Simulation summary

We ran PBE on Ta3AlC2 (P63/mmc) (+1% biaxial strain in the (0001) plane) and found that its a-axis length is 3.132 Å, its length of lattice vector c is 19.14 Å, its ρ is 12.13 g/cm^3, its mean nearest-neighbour distance is 2.317 Å, its minimum first-shell coordination distance d_min of Ta is 2.201 Å and its maximum first-shell Ta–neighbour separation r_max is 2.233 Å. Measurements on unstrained Ta3AlC2 (P63/mmc) find a = 3.09, c = 19.135 Å (293 K, diffraction) and a density of 12.2 g/cm³ (theoretical density from lattice parameters).
We ran rev-vdW-DF2 on SnZnS2 (R3m) (+2.4% biaxial strain in the (0001) plane) and found that its a-axis length is 3.926 Å, its length of lattice vector c is 22.90 Å, its ρ is 4.045 g/cm^3, its mean nearest-neighbour distance is 2.467 Å, its minimum first-shell coordination distance d_min of S is 2.294 Å and its maximum first-shell S–neighbour separation r_max is 2.640 Å.